Simulation summary

Mn2BiSbSe4I2 (Cm) by GGA-PBEsol -> mean atomic volume 26.1 Å³/atom
FeRu (P4/mmm) by MACE-MPA-0 (machine-learned potential) -> mean atomic volume 12.6 Å³/atom
Te2As2S (C2/m) by GGA-PBE -> mean atomic volume 29.1 Å³/atom
Cs2ZnCl4 (P21/m) by PET-OMat-S (machine-learned potential) -> mean atomic volume 37.5 Å³/atom
Lu3ScAu4Sn4 (P-43m) by GGA-PBE -> mean atomic volume 24.2 Å³/atom
K2Pt4Se3S3 (Cm) by MACE-MPA-0 (machine-learned potential) -> mean atomic volume 25.1 Å³/atom
mercuric telluride (HgTe) (F-43m) by GGA-PBEsol (remark: doubtful) -> mean atomic volume 34.6 Å³/atom [measured: volume = 33.50 Å³/atom (diffraction)]
t-hafnia by GGA-PBEsol -> mean atomic volume 10.9 Å³/atom [measured: HfO2 (P21/c): volume = 11.53 Å³/atom (diffraction)]